First-principles data

- Ga$_3$NO$_3$ [P6$_3$/m, no. 176], (0001) in-plane biaxial strain of +1%, no out-of-plane cell relaxation: DFT (PBEsol) energy relative to the unstrained cell 2.423 meV/atom, mean in-plane stress, positive in tension 3.227 GPa
- ZrNbC [P2/m]: PET-OMat-S (machine-learned potential) (remark: without LO-TO splitting) highest zone-center phonon frequency 622 cm⁻¹
- NiAs-type nickel(II) telluride: DFT (PBEsol) volume 17.7 Å³ per atom [observed: volume 18.15 Å³/atom (diffraction)]
- intermetallic TiMoAl$_4$ [Amm2, no. 38]: DFT (PBEsol) volume 15.2 Å³ per atom
- magnesium titanate (MgTiO$_3$) [I4/mcm, no. 140]: MACE-MPA-0 (machine-learned potential) volume 10.7 Å³ per atom [observed: MgTiO3 (R-3): volume 10.25 Å³/atom (diffraction)]
- Sc$_3$TaO$_7$ (scandium tantalum oxide) [C222$_1$, no. 20], (001) biaxial strain, ε = +2%: DFT (PBE) energy relative to the unstrained cell 7.014 meV/atom, mean in-plane stress, positive in tension 4.878 GPa
- WO3 [Pm-3m]: PET-OMat-S (machine-learned potential) lowest optical phonon at the zone centre (negative if imaginary) 87.12 cm⁻¹
- ordered Cd$_{0.5}$Zn$_{0.5}$S$_{0.75}$Se$_{0.25}$ [P3m1, no. 156], (0001) biaxial strain, ε = -1.5%: PET-OMAD-S (machine-learned potential) lowest optical phonon at the zone centre (negative if imaginary) 22.80 cm⁻¹
- ordered Cd$_{0.5}$Zn$_{0.5}$S [R3m, no. 160], (0001) biaxial strain, ε = -1%: optB88-vdW volume 22.9 Å³ per atom
- TiSiC2 [P3m1]: DFT (PBEsol) hole mass (harmonic mean over directions) 0.689 m_e
- Co2ZrTi2 [I4/mmm]: AM05 calculated band gap 0.00 eV
- ScCu2InO4 [P-3m1], +3% biaxial strain in the (0001) plane: DFT-LDA calculated band gap 0.86 eV